DFT results

Q: What does DFT-PBEsol give for orthorhombic Al2 Ni1 Th1 (Pmma)?
A: The mean atomic volume is 18.4 A^3/atom.

Task: estimate the DFT (r2SCAN) result for monoclinic Pd3 S4 Se2 (P2$_1$/c).
Answer: mean atomic volume 21.1 A^3/atom

Task: estimate the DFT-PBE result for tetragonal B4 Ca1 (P4/mbm).
Answer: density ρ 2.64 g cm⁻³, crystal binding energy relative to isolated atoms 5.78 eV/atom and density of states at the Fermi level 0.15 per eV per atom

In experiments on Al1 F6 K2 Li1 (Fm-3m), the volume is 12.06 Å³/atom (diffraction).
Q: What does r2SCAN0 give for hexagonal Al1 F6 K2 Li1 (P6$_3$mc)?
A: The mean atomic volume is 12.2 A^3/atom.

Q: What does DFT (r2SCAN) give for Rb2AuSn (Cmcm)?
A: The magnetic moment per atom is 0.20 μ_B/atom.

Task: estimate the DFT (r2SCAN) result for orthorhombic Mg1 N4 Nb2 Zr1 (Pnnm).
Answer: density ρ 6.89 g cm⁻³, crystal binding energy relative to isolated atoms 6.49 eV/atom and density of states at the Fermi level 0.009 per eV per atom

Task: estimate the r2SCAN+D4 result for (CH4N2)(C2N2S4) (P1) (window: 50 500).
Answer: wavenumber of the most intense infrared band in the 50–500 cm⁻¹ region 196 cm⁻¹, integrated intensity of the strongest infrared band in the 50–500 cm⁻¹ region 178 km/mol per formula unit, total IR intensity per unit volume between 50 and 500 cm⁻¹ 4.29 km/mol per Å³, strongest IR line intensity at 50–500 cm⁻¹ normalized to the sum over the entire spectrum 3 % and maximum phonon frequency ω$_{max}$ at the Gamma point (no NAC) 3615 cm⁻¹

Task: estimate the DFT (r2SCAN) result for tetragonal Fe1 Ru1 Si2 U1 (P4/nmm).
Answer: shear modulus 82.5 GPa and Young's modulus 205 GPa

Q: What does DFT (r2SCAN) give for tetragonal Hf1 Ir3 Nb1 Zn1 (P4/nmm)?
A: The shear modulus is 99 GPa and the Young's modulus is 261 GPa.

Task: estimate the DFT (r2SCAN) result for monoclinic Ba1 Fe1 Si1 (P2$_1$/m).
Answer: largest local moment 2.48 μB, net magnetization 0.00 T, spin polarization ratio at the Fermi energy (absolute value) 0.0 % and min(E$_{non}$-FM) − E$_{FM}$ -56 meV per magnetic atom

Task: estimate the r2SCAN+rVV10 result for rhombohedral Br1 Cl1 Cs5 Sb1 (R3m).
Answer: magnetic moment per atom 0.00 μ_B/atom

Q: What does DFT (r2SCAN) give for hexagonal Be1 C1 Ca1 (P6$_3$/mmc)?
A: The formation enthalpy is 0.00 eV/atom.

Q: What does r2SCAN+D3 give for Hg4BrCl (R3m)?
A: The magnetic moment per atom is 0.00 μ_B/atom.

Q: What does DFT (r2SCAN) give for α-LiAlSi$_2$O$_6$ (treated as non-magnetic)?
A: The computed smallest direct band-gap energy E$_g$,dir is 6.56 eV.

Task: estimate the r2SCAN+rVV10 result for hexagonal K2 Mo3 Te6 W3 (P-6).
Answer: magnetic moment per atom 0.00 μ_B/atom

Task: estimate the r2SCAN+U result for rhombohedral F12 Ni3 Sr2 (R-3).
Answer: density ρ 4.33 g cm⁻³ and signed distance to the hull of all other phases (positive above) 15 meV per atom

Q: What does DFT (r2SCAN) give for PdF2 (Cmmm)?
A: The computed VBM–CBM gap is 0.90 eV.

Q: What does r2SCAN+U, with Eu²⁺ and U = 5 eV give for hexagonal Eu1 Te1 (P6$_3$/mmc)?
A: The energy position of the first unoccupied 4f state from r²SCAN+U is 9.2 eV and the position of the highest occupied 4f level (r2SCAN+U) is -1.2 eV.

Q: What does DFT (r2SCAN) give for orthorhombic Ba1 Gd1 Mo1 O4 (Cmcm)?
A: The formation enthalpy is -2.86 eV/atom.

Q: What does DFT (r2SCAN) give for hexagonal Eu1 Li1 Sb1 (P-6m2)?
A: The largest local moment is 6.90 μB, the net magnetization is 1.00 T, the spin polarization ratio at the Fermi energy (absolute value) is 100 % and the min(E$_{non}$-FM) − E$_{FM}$ is 5 meV per magnetic atom.

Task: estimate the r2SCAN linear response, mean field result for tetragonal Fe1 Li1 Ni2 O4 (I4/mmm) (transition: Néel).
Answer: mean-field Néel temperature T_N from linear-response theory 629 K

Q: What does DFT-PBE give for Li3TlI4 (Pmn21)?
A: The mean atomic volume is 39.0 A^3/atom.

Task: estimate the DFT (r2SCAN) result for A15 V$_3$Rh.
Answer: mean binding energy of nitrogen in the interstices 1.35 eV/atom, ΔV/V$_0$ on N insertion 35.0 %, number of N atoms inserted per formula unit 3, energy above the convex hull of competing phases when fully loaded with nitrogen 373 meV per atom and avg. E$_{bind}$ of N inserted into the host 1.35 eV

Q: What does hybrid DFT (HSE06) give for monoclinic F4 I1 K1 O1 (P2$_1$/m)?
A: The computed smallest direct band-gap energy E$_g$,dir is 6.75 eV.